Calculated properties

tetragonal SrZn12 intermetallic (No. 139); r²SCAN; calculated E_gap: 0.0 eV
AlTi2TaN4 (P63/mmc), (10-10) surface; GGA-PBEsol; surface formation energy: 1.9 J m⁻²
monoclinic Mn3Ga4 intermetallic (No. 12), (001) surface; r²SCAN; surface formation energy: 1.2 J m⁻²
PrRhGe2 (Cmcm), (110) surface; r²SCAN; workfunction: 3.3 eV
tetragonal Cd10P2O4S9F4 (001) surface (No. 82); r2SCAN+rVV10; ionization potential (semilocal DFT): 7.55 eV; EA (semi-local DFT): 5.86 eV
orthorhombic NbTcO4 (niobium technetium oxide) (No. 60), (001) surface; r²SCAN; r2SCAN molecular adsorption energy of H2: -0.39 eV
orthorhombic Cu5Au3Te (copper gold telluride) (No. 63), (010) surface; the study of adsorption in HSE06+D4 (starting from r2SCAN's structures); HSE06+D4 adsorption energy of hydrogen: 0.24 eV; ΔE_ads(CO) at the HSE06-D4 level: -0.12 eV; HSE06-D4 adsorption energy of H relative to that of CO: 0.36 eV
cubic Sn (tin) (No. 206); r2SCAN+rVV10; bulk modulus K: 44 GPa [measured: Sn (I41/amd): bulk modulus 52 GPa]
rhombohedral Rb2Sn2O3 (rubidium tin oxide) (No. 166); r²SCAN; V/N: 23 Å3/atom [measured: volume 23.07 Å³/atom (diffraction)]
Cs2Sc6S9 (P-31m); r2SCAN+rVV10; bulk modulus K: 43 GPa
triclinic HgSi7(P2O7)8 (No. 2), ISPIN = 1; r²SCAN; V/N: 12 Å3/atom
Ti5GeN4 (R-3m); r²SCAN; V/N: 11 Å3/atom
BeGeAs2 (I-42d); r²SCAN; ρ: 4.86 g/cm3; energy above the lowest-energy combination of other phases: -66 meV/atom; cohesive energy: 3.60 eV/atom
Nb12N13 (P63/m); r²SCAN; shear elastic modulus: 171 GPa; elastic modulus: 432 GPa
triclinic GeAs (germanium arsenide) (No. 2); r²SCAN; V/N: 38 Å3/atom
cubic Mo5O12 (molybdenum oxide) (No. 230); r2SCAN+U, with faces that a learned potential relaxed and DFT didn't; formation energy of a 5 nm nanoparticle from MLIP-relaxed slabs (no DFT relaxation): -1.827 eV/atom
orthorhombic PdPt3Sn4S4 (palladium platinum tin sulfide) (No. 29); r2SCAN+rVV10; shear elastic modulus: 65 GPa; elastic modulus: 166 GPa
CsLi3Si4O10 (C2/m); r2SCAN+rVV10; Wulff-shape surface energy Σγ_hkl A_hkl/ΣA_hkl: 0.69 J m⁻²; fractional area of the dominant set of symmetry-equivalent faces on the Wulff polyhedron: 59 %; equilibrium crystal shape (ECS) flatness: 2.6; Wulff shape elongation: 1.09; Wulff shape sphericity Ψ: 0.75; formation energy at a particle size of 5 nm: -2.756 eV/atom
cubic Au3Ga2 intermetallic (No. 213); r²SCAN; ρ: 14.13 g/cm3; energy above the lowest-energy combination of other phases: 230 meV/atom; cohesive energy: 3.15 eV/atom; electronic DOS g(EF): 0.40 per eV per atom
tetragonal W3ReGa intermetallic (No. 129), (001) surface; r²SCAN; r2SCAN molecular adsorption energy of H2O: -0.41 eV
rhombohedral ZnTa27WSi8N40 (No. 160); r²SCAN; V/N: 11 Å3/atom
monoclinic ordered Cs0.5Na0.5InF3 (No. 7); r²SCAN; net magnetization: 0.0 μB/atom
CaHgSn2P2 (P-3m1), face: (0 0 1); r2SCAN+rVV10; Wulff-shape surface energy Σγ_hkl A_hkl/ΣA_hkl: 0.38 J m⁻²; fractional area of the dominant set of symmetry-equivalent faces on the Wulff polyhedron: 37 %; equilibrium crystal shape (ECS) flatness: 1.67; Wulff shape elongation: 1; formation energy at a particle size of 5 nm: -0.387 eV/atom; relative area of the {0001} form in the equilibrium morphology: 37 %
trigonal MgSi4C4O (0001) surface (No. 156); GGA-PBEsol; surface formation energy: 2.4 J m⁻²